Experimentally, LiTaO3 (R3c) has a volume of 10.57 Å³/atom (293 K, diffraction). We ran r2SCAN meta-GGA on LiTaO3 in Cmcm and found that its volume is 14.0 Å³/atom.
We ran GGA-PBEsol on MnCo4Ni3 in P-4m2 ((100) in-plane biaxial strain of +3%) and found that its volume is 10.8 Å³/atom.
When ordered Hf0.25Ti0.75Si in Pm ((001) in-plane biaxial strain of +0.5%) is calculated with PET-OMat-S (machine-learned potential), the volume is 15.6 Å³/atom.
Experimentally, NaMgSb (P4/nmm) has a volume of 27.57 Å³/atom (diffraction). We ran MS2 on NaMgSb in P4/nmm and found that its volume is 27.1 Å³/atom.
We ran DFT-LDA on Ge2In2O5 in P-3m1 and found that its volume is 13.0 Å³/atom.
We ran r2SCAN meta-GGA on SnSe2O6 in Pa-3 (uniaxial strain ∥ [001]: -1.5%) and found that its volume is 15.4 Å³/atom.
We ran PBE+D3(BJ) on orthorhombic ZnSiN2 in Pna21 and found that its volume is 10.3 Å³/atom.
When Y2Sc4InN7 in Cm (uniaxial strain ∥ [100]: -1.5%) is calculated with DFT-LDA, the volume is 11.9 Å³/atom.
We ran PET-OMat-S (machine-learned potential) on Ta2Mo3Co3 in Amm2 (external pressure of 2.5 GPa) and found that its volume is 14.4 Å³/atom.
When GaAlO3 in R3c is calculated with GGA-PBE, the volume is 9.4 Å³/atom.
When AlBN2 in P3m1 ((0001) in-plane biaxial strain of -3.6%) is calculated with LAK, the volume is 7.8 Å³/atom.
When ordered Sn0.1Ge0.9 in Imm2 (uniaxial strain ∥ [100]: +2.25%) is calculated with CHGNet 0.3.0 (machine-learned potential), the volume is 25.1 Å³/atom.